Computed values

At the r2SCAN level, tetragonal V6Zr2Sb9 (P4/nmm, no. 129) shows a net magnetization of 0.00 μ_B/atom.

According to r2SCAN, the (110) orthorhombic Sn2Ca5 surface (Cccm, no. 66) has a WF of 2.44 eV.

According to r2SCAN, triclinic AlMo2Ge3 (P1, no. 1) has a volume of 15.0 Å³/atom.

According to r2SCAN, SrSe3 (P-421m) has a net magnetization of 0.00 μ_B/atom.

At the r2SCAN+rVV10 level, orthorhombic Ga5Zn3Ca2 (Ibam, no. 72) shows a ΔEf of -0.42 eV/atom.

At the r2SCAN level, V(SH)S (P21/m) shows a compression modulus of 32 GPa.

According to r2SCAN, hexagonal CoZr6Sb2 (P-62m, no. 189) has a compression modulus of 122 GPa.

At the r2SCAN level, tetragonal Ga2ZnSiN4 (I-42m, no. 121) shows a net magnetization of 0.00 μ_B/atom.

At the HSE06 level, Cu2SiTeSe2 (Imm2) shows a calculated smallest direct band-gap energy Eg,dir of 1.15 eV and a calculated band gap with SOC of 0.89 eV.

According to r2SCAN, monoclinic SnRuLa3 (Pm, no. 6) has a mass density of 6.90 g/cc, a formation energy with respect to competing phases of 26 meV per atom, an E_coh per atom of 4.88 eV/atom and a Fermi-level density of states of 0.66 per eV per atom.

At the HSE06 level, tetragonal SnLi2SiS4 (I-42m, no. 121) shows a calculated Eg of 2.53 eV.

At the r2SCAN level, monoclinic Sc6GeS5 (C2/m, no. 12) shows a net magnetization of 0.00 μ_B/atom.

At the r2SCAN with spin-orbit coupling level, tetragonal Be4CdTe5 (I-4m2, no. 119) shows a VBM spin splitting (r2SCAN) of 0.000 meV, a r²SCAN linear spin-splitting constant α_VBM of 0.12 eV Å, a relative weight of the Rashba component in the r2SCAN valence-band-edge spin texture of 0.00 %, a r²SCAN spin-splitting energy ΔE at the CBM of 0.000 meV and a CBM k-linear spin-splitting strength (r2SCAN+SOC) of 0.04 eV Å.

At the r2SCAN level, β-SiC shows an ε_inf of 6.52, a min. optical phonon freq. (Γ point) of 799 1/cm and a top of the phonon spectrum at Γ with the LO–TO correction applied of 979 1/cm. Experimentally, SiC (F-43m) has an electronic permittivity of 6.52.

According to r2SCAN, tetragonal ZrTm4N5 (I4/m, no. 87) has a mass density of 10.51 g/cc, a formation energy with respect to competing phases of 1 meV per atom and a Fermi-level density of states of 0.14 per eV per atom.

According to r2SCAN+rVV10, cubic ordered CdTe0.75S0.25 (P-43m, no. 215) has a net magnetization of 0.00 μ_B/atom.